formula & symmetry & theory & remark & calculated band gap [eV] & experimental value \\
\hline
monoclinic C$_{11}$H$_8$HgI$_3$N$_3$O & C2/m & r2SCAN+rVV10 & - & 2.17 & - \\
triclinic C$_{13}$H$_{10}$Cl$_2$N$_2$O & P$\bar{1}$ & r2SCAN+rVV10 & - & 2.71 & - \\
monoclinic Ag$_2$SiTe$_3$ & Cc & hybrid DFT (HSE06) & - & 1.11 & - \\
monoclinic Ce$_5$Zr$_2$O$_{12}$ & C2/m & hybrid DFT (HSE06) & - & 0.22 & - \\
tetragonal MnGe$_4$Se$_5$ & I4 & DFT (r2SCAN) & - & 0.84 & - \\
monoclinic Na$_2$LaAcTe$_4$ & P2/m & hybrid DFT (HSE06) & - & 2.10 & - \\
monoclinic Tl$_2$WF$_6$ & P2$_1$/c & r2SCAN+U & - & 2.42 & - \\
orthorhombic RbTmBeS$_3$ & Cmcm & hybrid DFT (HSE06) & 4f levels left out & 3.61 & - \\
cubic Sr$_2$HfTcO$_6$ & Fm$\bar{3}$m & hybrid DFT (HSE06) & - & 2.22 & - \\
orthorhombic CaLa$_2$Se$_3$ & Immm & hybrid DFT (HSE06) & - & 0.00 & - \\
monoclinic Sr$_2$Pt$_3$O$_8$ & C2/m & hybrid DFT (HSE06) & - & 2.84 & - \\
monoclinic ordered K$_{0.5}$Na$_{0.5}$PuBr$_4$ & P2/m & hybrid DFT (HSE06) & - & 3.44 & - \\
Li6CoO4 & P42/nmc & hybrid DFT (HSE06) & - & 4.38 & - \\
orthorhombic Gd$_2$HfO$_5$ & Cmcm & hybrid DFT (HSE06) & - & 5.43 & - \\
KBaCrO4 & Pnma & r2SCAN+U & - & 0.38 & - \\
triclinic Li$_3$SnV$_4$O$_{12}$ & P1 & r2SCAN+U & - & 0.99 & - \\
BaNiSn & C2/m & r2SCAN+rVV10 & - & 0.00 & - \\
rhombohedral Y$_3$ScO$_6$ & R$\bar{3}$ & hybrid DFT (HSE06) & - & 6.22 & - \\
monoclinic Na$_2$AgPtO$_4$ & P2/m & DFT (r2SCAN) & - & 0.46 & - \\
cubic ordered Hf$_{0.75}$Ti$_{0.25}$N & Pm$\bar{3}$m & hybrid DFT (HSE06) & - & 0.00 & - \\
monoclinic Sr$_2$FeTaO$_6$ & P2$_1$/c & hybrid DFT (HSE06) & - & 3.64 & Sr2FeTaO6 (alloy, Pnma): band gap 2.08 eV (nanostructure, diffuse reflectance) \\
monoclinic Na$_2$TiTe$_3$O$_{12}$ & C2/m & hybrid DFT (HSE06) & - & 3.26 & - \\
SrLaN2 & C2/m & DFT (r2SCAN) & - & 0.00 & - \\
monoclinic Na$_2$Tl$_3$Br$_5$ & C2/m & hybrid DFT (HSE06) & - & 3.17 & - \\
tetragonal Sc$_2$Ir$_5$GeB$_2$ & P4/mbm & DFT (r2SCAN) & - & 0.00 & - \\
orthorhombic Ca$_7$HfN$_6$ & Ibam & hybrid DFT (HSE06) & - & 2.07 & - \\
rhombohedral Cu$_3$TaTeSe$_3$ & R3m & hybrid DFT (HSE06) & - & 2.18 & - \\
tetragonal BaTiPdAs$_2$ & I$\bar{4}$m2 & hybrid DFT (HSE06) & - & 0.38 & - \\
Cs2PaBr5F & I4mm & r2SCAN+rVV10 & - & 1.25 & - \\
orthorhombic Rb$_2$NaGaSb$_2$ & Ibam & hybrid DFT (HSE06) & - & 1.27 & - \\
Li2SrOs2O7 & I4/mmm & hybrid DFT (HSE06) & - & 2.03 & - \\
K2AgNbS4 & Fddd & hybrid DFT (HSE06) & - & 2.51 & - \\